| Formula | Symmetry | Theory | Calculated band gap [eV] | measured |
|---|---|---|---|---|
| Ba2SrCa2Ge2N6 | C2/c | r2SCANh | 2.59 | - |
| trigonal ordered Ba0.75Sr0.25Si2 | P-3m1, no. 164 | r²SCAN | 0.00 | - |
| trigonal MgAg2Te2 | P-3m1, no. 164 | HSE06 with spin-orbit coupling | 1.11 | - |
| rhombohedral Sn2Li5 | R-3m, no. 166 | r²SCAN | 0.00 | - |
| tetragonal Y2SrH4O2 | I4/mmm, no. 139 | HSE | 1.61 | - |
| tetragonal Ga2MnS4 | I-4, no. 82 | HSE | 3.52 | band gap 3.75 eV (single crystal, along c, spectroscopic ellipsometry) |
| In2TeO6 | P312 | HSE | 2.70 | - |
| hexagonal CuKTe | P63/mmc, no. 194 | HSE | 1.75 | - |
| LiMoAsO4F2 | P21212 | DD-r2SCANH with spin-orbit coupling | 4.77 | - |
| orthorhombic PbZnP8 | Cmcm, no. 63 | HSE | 0.63 | - |
| Rb2Al4SnTe8 | C2 | HSE | 2.20 | - |
| (OF2)(SF6) | P21 | HSE | 6.25 | - |